First-principles data

Calculations on ZrTi2Nb6 (P-3m1, no. 164) with GGA-PBE yield a calculated band gap Eg of 0.00 eV.
With r2SCAN+U, we obtain for Sr2MnFeO6 (Fm-3m) a net spin moment of 0.74 μB/atom.
With diffusion Monte Carlo on cohesion (with LDA's fixed nodes, against r2SCAN+rVV10), we obtain for SbNS2F6 (C2/m) a DMC correction to E_coh of -0.10 eV atom⁻¹.
When S8O (Pca21) is measured, the volume is 23.66 Å³/atom (diffraction). With rev-vdW-DF2, we obtain for S8O (Pca2_1, no. 29) a volume of 23.2 Å³ per atom.
With HSE, we obtain for Rb2As2Te (P2_1, no. 4) a calculated band gap Eg of 1.71 eV.
Calculations on La2O2(OH)F (P1, no. 1) with r2SCAN+rVV10 yield a crystal density of 5.56 g cm⁻³ and an atomization energy per atom of 6.27 eV atom⁻¹.
Calculations on norbergite-type Fe3BO6 with r²SCAN yield a largest local moment of 3.75 μ_B, a magnetic polarization J of 0.00 T and an energetic preference for ferromagnetism over the lowest-lying alternative ordering of -299 meV per magnetic atom.
Calculations on Gd3Pt4Se (P4/mmm, no. 123) with r²SCAN yield a largest local moment of 7.02 μ_B, a magnetic polarization J of 0.49 T, a modulus of the electron spin polarization P(EF) of 0.0 % and an energetic preference for ferromagnetism over the lowest-lying alternative ordering of -3 meV per magnetic atom.
Calculations on SrI2 (Fm-3m) with r2SCAN+rVV10 yield a compression modulus of 26 GPa.
With GGA-PBE, we obtain for BaYSc2O5 (P4/mmm) a calculated band gap Eg of 0.00 eV.
With r2SCAN+rVV10, we obtain for Cs2SnGeI6 (Fm-3m, no. 225) a volume of 43.7 Å³ per atom.
When KCuTe (P63/mmc) is measured, the volume is 28.57 Å³/atom (diffraction). With HSE, we obtain for KCuTe (P6_3/mmc, no. 194) a volume of 29.3 Å³ per atom.